Simulation summary

With PBE, we obtain for KF in Fm-3m, #225 (remark: without LO-TO splitting) a top zone-centre optical mode of 167 cm-1. As measured, it has a highest zone-centre phonon of 185.8 cm⁻¹.
Calculations on GeH2 in P212121, #19 with r2SCAN+rVV10 (remark: doubtful: two programs disagree under rev-vdW-DF2) yield a density ρ of 3.354 g/cc, a unit-cell parameter a of 4.447 Å and a c-axis lattice parameter of 7.467 Å.
With optB88-vdW, we obtain for rhombohedral Ba2BiTaO6 a conduction-band effective mass of 0.47 m0.
With RPBE, we obtain for hexagonal InGaO3 (remark: doubtful: it includes the strain energy of another functional's geometry) an E_form of -1.49 eV per atom.
With PBEsol, we obtain for inverse spinel MgGa2O4 in Imma (+1.5% uniaxial strain along [001]) (remark: doubtful: the differences between the cells may be largely numerical noise or rounding) a conduction-band effective mass of 0.25 m0.
With LDA, we obtain for NiIn3 in Immm a density of electronic states g(E) within roughly 0.2 eV on either side of the Fermi level of 0.452 states/eV per atom.
With PET-OMAD-S (machine-learned potential), we obtain for Ti2Pt2SiGe in P-4m2, #115 (-2.4% [100] uniaxial strain) a minimum optical phonon frequency ω_min at the Γ point (imaginary modes negative) of 104.8 cm-1.
Calculations on Ag5AuSn2 in Pm, #6 (with the lattice vectors of Ag5CuSn2) with PBEsol yield an avg. NN distance r_NN of 2.881 Å and an Au-site bond length averaged over the 12 nearest neighbours of 2.913 Å.
Calculations on W3PtS8 in P-6m2, #187 with vdW-DF-cx yield an E_form of -0.73 eV per atom.
With PBEsol, we obtain for In2PSb in P3m1 (+0.5% biaxial strain in the (11-20) plane) a unit-cell parameter a of 4.380 Å, a c-axis lattice parameter of 7.256 Å, a density ρ of 5.290 g/cc, an avg. NN distance r_NN of 2.627 Å, a d_min(In–first shell) of 2.560 Å and a longest In bond length in the first coordination shell of 2.833 Å.
With r2SCAN, we obtain for HfZr3O8 in Amm2, #38 (biaxially strained by +3% in the (010) plane) a calculated minimum direct energy gap of 4.681 eV.
Calculations on CdI2-type MgI2 in P-3m1, #164 with r2SCAN+rVV10 yield a mean atomic volume of 34.3 Å^3/atom. When MgI2 (P-3m1) is measured, the volume is 34.18 Å³/atom (150 K, diffraction).
With RPBE+D3, we obtain for a two-dimensional crystal of ZnSnBr6 (remark: doubtful: the differences between the cells may be largely numerical noise or rounding) a conduction-band effective mass of 1.16 m0.
With PET-OMat-S (machine-learned potential), we obtain for YAH (YAlO3) (biaxially strained by +3% in the (11-20) plane) an energy relative to the unstrained structure of 17.60 meV atom⁻¹ and an average in-plane stress (tensile positive) of 7.846 GPa.
With r2SCAN+D4, we obtain for zinc-blende ZnS in F-43m a mean atomic volume of 19.4 Å^3/atom. Experimentally, ZnS (F-43m) has a volume of 19.09 Å³/atom (diffraction).
With PBEsol, we obtain for LiSr4Mg in I422, #97 (biaxially strained by +3% in the (100) plane) a density of electronic states g(E) within roughly 0.2 eV on either side of the Fermi level of 1.120 states/eV per atom, an energy relative to the unstrained structure of 3.475 meV atom⁻¹ and an average in-plane stress (tensile positive) of 0.467 GPa.
With r2SCAN+SOC, we obtain for Hf2Ga6C in Fm-3m (remark: doubtful: it includes the strain energy of another functional's geometry) an E_form of 0.23 eV per atom.
Calculations on HfNbO4 in P21/m, #11 with SevenNet-l3i5 (machine-learned potential) (remark: doubtful: it relaxed to a cell whose proportions differ from the given one's by over 8%) yield a Hill shear modulus of 54.06 GPa, an E_VRH of 145.2 GPa, a Poisson's ratio (Hill) of 0.343, a polycrystalline longitudinal elastic wave velocity v_l of 5.282 km/s, a transverse acoustic velocity v_T in polycrystalline form of 2.582 km/s and a Debye temperature (elastic) of 383.1 K.
Calculations on MgCdZn2O4 in Pm, #6 (sheared by +1.5% between the [100] and [010] axes) with WC yield a conduction-band effective mass of 0.16 m0.
With r2SCAN, we obtain for Nb4W2C3 in C2/m an E_form of -0.44 eV per atom.
Calculations on Gd2Zn17 in R-3m, #166 with PBEsol yield a density of electronic states g(E) within roughly 0.4 eV on either side of the Fermi level of 0.414 states/eV per atom, a spin polarization near the Fermi level of -37.25 % and a maximum local spin moment of 6.963 Bohr magnetons.
With PBE, we obtain for TaNbMn2Ru4 in R-3m, #166 (-3% equibiaxial strain in (0001), other strain components zero) a net magnetization of 1.00 μ_B/atom.
Calculations on Zr2S2SeTe in Pm, #6 (with the lattice vectors of Mo2S2SeTe) with vdW-DF yield a density of electronic states g(E) within roughly 0.4 eV on either side of the Fermi level of 0.622 states/eV per atom.
Calculations on HfSiO4 in F-43m with SevenNet-l3i5 (machine-learned potential) yield a mean atomic volume of 23.4 Å^3/atom. As measured, HfSiO4 (I41/amd) has a volume of 10.73 Å³/atom (diffraction).